Calculated properties

Q: What does HSE06@PBE give for CsTlF3 (Fm-3m, cubic) (-1.6% isotropic strain within the (110) plane)?
A: The theoretical minimum vertical band gap is 3.748 eV.

Task: estimate the SevenNet-l3i5 (machine-learned potential) result for HfZr2MoN4 (Pmm2, orthorhombic).
Answer: isotropic shear modulus μ (Hill approximation) 86.67 GPa, Young's modulus E in the Hill approximation 234.6 GPa, Hill-averaged Poisson ratio 0.353, polycrystalline longitudinal sound velocity 6.478 km s⁻¹, transverse acoustic velocity vT in polycrystalline form 3.086 km s⁻¹ and Debye temperature from elastic wave velocities 455.2 K

Q: What does revPBE give for a freestanding sheet of tin monoselenide?
A: The E_vac − E_VBM is 4.42 eV.

Task: estimate the PET-OMat-S+D3(BJ) (machine-learned potential) result for AlN (P-6m2).
Answer: E − EWZ 729.6 meV per atom

Experimentally, unstrained CuGaS2 (chalcopyrite, I-42d) has a = 5.35, c = 10.46 Å (298 K) and a density of 4.35 g/cm³.
Task: estimate the r²SCAN result for chalcopyrite CuGaS2 (I-42d) (-1.2% biaxial strain in the (100) plane).
Answer: c 10.38 Å, volumetric mass density 4.452 g/cm^3, average nearest-neighbour interatomic distance 2.287 Å, min. S–1NN distance 2.286 Å, longest S bond length in the first coordination shell 2.288 Å and out-of-plane strain normal to (100) 1.428 %

Task: estimate the PW91 result for WTi3O8 (C222, orthorhombic) (+3% equibiaxial strain in (010), other strain components zero).
Answer: magnetization M 0.11 μB/atom

Task: estimate the PBEsol result for a freestanding sheet of SnSeTe.
Answer: mean density of states in a window of roughly ±0.2 eV centred on EF 0.399 states/eV per atom

Q: What does PET-OMat-S+D3(BJ) (machine-learned potential) give for Bi2Te3 (R-3m) (+1.5% biaxial strain in the (0001) plane, other dimensions held)?
A: The total energy per atom referenced to zero strain is 4.193 meV per atom and the average in-plane stress (tensile positive) is 1.271 GPa.

Task: estimate the r²SCAN result for a sheet of Al2SeS.
Answer: hole effective mass (harmonic mean over directions) 2.603 m₀

Task: estimate the rev-vdW-DF2 result for Cd2PI (P3m1, trigonal).
Answer: lattice parameter a 4.393 Å, c 7.637 Å, volumetric mass density 4.980 g/cm^3, average nearest-neighbour interatomic distance 2.621 Å, min. P–1NN distance 2.464 Å and longest P bond length in the first coordination shell 2.541 Å

Experiment gives Ga0.8Al0.2As (alloy, F-43m) a band gap of 1.76 eV (film, low temperature, -400 mV bias, photocurrent onset).
Q: What does optB88-vdW give for ordered Ga0.8Al0.2As (R3m, rhombohedral) (same cell size and shape as Ga4AlP5)?
A: The theoretical minimum vertical band gap is 1.086 eV.

Measurements on unstrained Cu3SbS4 (I-42m) find a volume of 19.55 Å³/atom (diffraction).
Q: What does PBEsol give for famatinite (Cu3SbS4) (+0.75% isotropic strain within the (001) plane)?
A: The cell volume per atom is 19.2 A^3/atom.

Q: What does PBEsol give for HfTa2Nb2N5 (I4/mmm, tetragonal) (ordered I4mm structure with 0% unlike-atom pairs)?
A: The theoretical bandgap is 0.00 eV.

Q: What does r²SCAN give for La2Ag3Cu3Al4 (Amm2, orthorhombic) (+0.8% [010] uniaxial strain)?
A: The cell volume per atom is 18.6 A^3/atom.

Task: estimate the PBE+D3(BJ) result for gallium antimonide (Pa-3, cubic) (remark: doubtful: it includes the strain energy of another functional's geometry).
Answer: ΔE (vs. R-3m phase) -189.1 meV per atom

Q: What does HSE06 give for La2MgSnO6 (Fm-3m, cubic) (at a pressure of 10 GPa)?
A: The theoretical minimum vertical band gap is 4.499 eV.

Q: What does PBE give for CdZnS2 (R3m)?
A: The elastic stiffness coefficient c33 is 110.8 GPa, the elastic stiffness coefficient c44 is 19.76 GPa, the Hill-averaged Poisson ratio is 0.331, the polycrystalline longitudinal sound velocity is 4.548 km s⁻¹, the transverse acoustic velocity vT in polycrystalline form is 2.285 km s⁻¹ and the Debye temperature from elastic wave velocities is 267.5 K.

Measurements on Rb2SnO2 (P212121) find a volume of 24.10 Å³/atom (diffraction).
Q: What does PET-OMat-S+D3(BJ) (machine-learned potential) give for Rb2SnO2 (P2_12_12_1, orthorhombic)?
A: The cell volume per atom is 24.0 A^3/atom.

Task: estimate the PBE result for rhombohedral FeF3 (R-3c) (remark: not the ground state; doubtful: the gap is so narrow that the bands may be inverted).
Answer: hole effective mass (harmonic mean over directions) 1.363 m₀

Q: What does MS2 give for IrPdGe (P-62m, hexagonal)?
A: The heat of formation is -0.29 eV/atom.

Task: estimate the PBE result for NbZrCrN3 (P3m1, trigonal).
Answer: theoretical bandgap 0.00 eV

Q: What does PET-OMat-S (machine-learned potential) give for Ta5Ti2Ru7 (P4/mmm, tetragonal) (+0.75% isotropic strain within the (001) plane)?
A: The total energy per atom referenced to zero strain is 1.456 meV per atom and the average in-plane stress (tensile positive) is 1.952 GPa.

Task: estimate the LDA result for Sr2AgAuBi2 (P-6m2, hexagonal).
Answer: theoretical bandgap 0.00 eV

Q: What does MACE-MPA-0 (machine-learned potential) give for Fe3CoNi8 (P2/m, monoclinic)?
A: The incompressibility is 206 GPa.